BiO2 (bismuth dioxide) (P42/mnm) (rutile-type starting structure) was studied in MACE-MPA-0 (machine-learned potential), where its energy difference ΔE with respect to the fluorite structure equals -81.72 meV/atom.
As measured, ZrN (Fm-3m) has a volume of 11.99 Å³/atom (diffraction). rock-salt zirconium nitride (Fm-3m) was studied in PBE, where its average volume per atom equals 12.0 Å³ per atom.
Fe2Ni2O (Cmmm) was studied in PBEsol, where its electronic DOS in a window of about ±0.2 eV centered on the Fermi energy equals 0.699 states/eV per atom, its spin polarization near the Fermi level equals -52.41 % and its highest spin magnetic moment among all atomic sites equals 2.896 Bohr magnetons.
Within PBEsol, MnFePdNi9 (Amm2) is found to have an enthalpy of formation of -0.04 eV atom⁻¹.
Au2PdInSn4 (P2/m) (+1.5% biaxial strain parallel to (001)) was studied in SevenNet-l3i5 (machine-learned potential), where its average volume per atom equals 24.6 Å³ per atom.
Within PBEsol, AgAu2Sn (Pmm2) (under uniaxial strain of +3.6% in the [010] direction, other dimensions fixed) is found to have an electronic DOS in a window of about ±0.2 eV centered on the Fermi energy of 0.298 states/eV per atom.
Within PBE, CsCl-type ScRu (at 12 gigapascals) is found to have an electronic DOS in a window of about ±0.2 eV centered on the Fermi energy of 0.822 states/eV per atom and a mean Fermi speed of 5.641 10⁵ m/s.
CuNi3Zn4 (I4/mmm) (+0.8% biaxial strain parallel to (001)) was studied in PBEsol, where its calculated band gap E_g equals 0.00 eV.
Within PBE+D3(BJ), SnSSe (P2/m) is found to have a minimum distance from Se to its nearest neighbors of 2.704 angstrom and a longest Se bond length in the first coordination shell of 2.708 angstrom.
Within AM05, cubic strontium hafnate (remark: without LO-TO splitting) is found to have a top zone-centre optical mode of 592 cm⁻¹.
Within PET-OMat-S (machine-learned potential), Ta4VC5 (R-3m) is found to have a modulus of rigidity (Hill average) of 183.1 GPa, a polycrystalline Young's modulus (Hill) of 458.4 GPa, an elastic stiffness constant C11 of 537.9 GPa, an elastic stiffness constant C12 of 180.4 GPa, an elastic stiffness constant C13 of 205.4 GPa and an elastic stiffness constant C33 of 510.4 GPa.
Ge7C (P3m1) was studied in GFN1-xTB (tight binding), where its electronic DOS in a window of about ±0.2 eV centered on the Fermi energy equals 0.124 states/eV per atom, its elastic stiffness constant C11 equals 86.15 GPa, its elastic stiffness constant C12 equals 118.5 GPa, its elastic stiffness constant C13 equals 56.37 GPa, its elastic stiffness constant C33 equals 158.0 GPa and its elastic stiffness constant C44 equals 22.92 GPa.
Within PBE, antifluorite Na2S (Fm-3m) (-1.6% biaxial strain in the (001) plane) is found to have a lowest zone-center optical phonon frequency (negative if imaginary) of 183.2 cm⁻¹.
Within PBEsol, HfZrCN (R3m) is found to have an a of 3.241 angstrom, a unit cell dimension c of 15.89 angstrom, a theoretical density of 10.20 g/cm3, a mean distance to the closest neighbouring atom of 2.281 angstrom, a minimum distance from Hf to its nearest neighbors of 2.271 angstrom and a longest Hf bond length in the first coordination shell of 2.281 angstrom.
TaNb2CN2 (C2/m) (at 4 gigapascals) was studied in PBE, where its average volume per atom equals 10.8 Å³ per atom.
MgPdTe4 (P21/c) (-0.5% biaxial strain parallel to (010)) was studied in r2SCAN, where its electronic DOS in a window of about ±0.4 eV centered on the Fermi energy equals 0.429 states/eV per atom.
Within PBEsol, In2Ga4ScAlSe12 (P1) (+0.75% biaxial strain parallel to (010)) is found to have an a of 7.845 angstrom, a b lattice parameter of 8.387 angstrom, a unit cell dimension c of 8.555 angstrom, a theoretical density of 5.373 g/cm3, a mean distance to the closest neighbouring atom of 2.503 angstrom and a minimum distance from Ga to its nearest neighbors of 2.429 angstrom.
Within EAM (force field), WMo (Cmmm) (-1.5% biaxial strain parallel to (001)) is found to have a lowest zone-center optical phonon frequency (negative if imaginary) of 144.9 cm⁻¹.
Within PET-OMat-S (machine-learned potential), BaAg2Pb (R-3m) (uniaxial [0001] strain of -1%) is found to have an average volume per atom of 30.5 Å³ per atom.
Within PET-OMAD-S (machine-learned potential), LaSc2AlN4 (P2/m) is found to have a modulus of rigidity (Hill average) of 79.59 GPa, a polycrystalline Young's modulus (Hill) of 204.4 GPa, an isotropic Poisson ratio (VRH) of 0.284, a longitudinal sound velocity v_l (polycrystalline) of 7.132 km s⁻¹, a speed of sound (shear waves, polycrystal) of 3.916 km s⁻¹ and a Debye temperature derived from elastic moduli of 560.4 K.
GaIn2As3 (Cmcm) (at 3 gigapascals) was studied in PBEsol, where its electronic DOS in a window of about ±0.4 eV centered on the Fermi energy equals 0.448 states/eV per atom.
Within PBE, In3NAsSb (P3m1) (at 1.5 GPa) is found to have a calculated band gap E_g of 0.00 eV.
Sr2TiVO6 (P4/mmm) (+0.75% shear strain between [100] and [001]) was studied in PET-OMat-S (machine-learned potential), where its E_strained − E_unstrained equals 0.217 meV/atom and its shear stress equals 0.760 GPa.
Ga4SeS3 (P3m1) was studied in PBE+D3(BJ), where its a equals 3.633 angstrom, its unit cell dimension c equals 15.54 angstrom, its theoretical density equals 4.243 g/cm3 and its mean distance to the closest neighbouring atom equals 2.375 angstrom.
Within r2SCAN, Th2CeO6 (Immm) (uniaxial [001] strain of +1.6%) (remark: doubtful) is found to have an electron effective mass m* of 5.89 m_e.
Within r2SCAN, Cr3Ru3P2 (Pm) is found to have an electronic DOS in a window of about ±0.2 eV centered on the Fermi energy of 0.799 states/eV per atom.
Within PBEsol, monoclinic tungsten diphosphide is found to have an average distance from the W site to its 11 nearest neighbors of 2.671 angstrom.
CuAlCl4 (P2/m) (-1.2% uniaxial strain along [100]) was studied in PBE+D3(BJ), where its a equals 5.682 angstrom, its b lattice parameter equals 3.463 angstrom, its unit cell dimension c equals 6.240 angstrom, its theoretical density equals 3.143 g/cm3, its mean distance to the closest neighbouring atom equals 2.347 angstrom and its minimum distance from Cu to its nearest neighbors equals 2.461 angstrom.
Within PBE+D3(BJ), WMo3Se3Te5 (Pm) is found to have an electronic DOS in a window of about ±0.4 eV centered on the Fermi energy of 0.323 states/eV per atom.
LuTlPI (R3m) (-3.6% biaxial strain parallel to (0001)) was studied in PET-OMat-S+D3(BJ) (machine-learned potential), where its E_strained − E_unstrained equals 21.68 meV/atom and its mean biaxial stress (tension positive) equals -3.256 GPa.
Within PET-MAD-S 1.6 (machine-learned potential), ZrTa4C5 (R-3m) is found to have an average volume per atom of 11.5 Å³ per atom.
TiNbCSi (R3m) (at 5 gigapascals) was studied in PBE, where its ΔV/V equals -2.728 %.